First-principles data

## Tl3AsSe3 (thallium arsenic selenide) in R3m
rev-vdW-DF2 results
volume per atom: 30 Å³/atom
expt.: volume 28.50 Å³/atom (diffraction)

## ScTaO4 (scandium tantalate) in P21
DFT-LDA results
remark: doubtful
hole effective mass m_h* harmonically averaged over directions: 3.361 m_0

## K3SF in Pm-3m
WC results
hole effective mass m_h* harmonically averaged over directions: 0.979 m_0

## Hf5Pt4Au in P4/mmm, on the lattice of Ti5Pt4Au
GGA-PBEsol results
calculated electronic band gap: 0.0 eV

## VZrS2Se2 in C2/m
rev-vdW-DF2 results
E_form: -1.1 eV per atom

## ordered Cd0.5Hg0.5Se0.25Te0.75 in Fmm2
SOGGA11-X results
calculated electronic band gap: 2.1 eV

## Hf4IrRh3As4 in P-43m
r2SCANh results
calculated electronic band gap: 1.0 eV

## cubic titanium disulfide in Fd-3m, -0.8% uniaxial strain along [001]
GFN1-xTB (tight binding) results
volume per atom: 19 Å³/atom
expt.: unstrained TiS2 (C2/m): volume 39.12 Å³/atom (diffraction)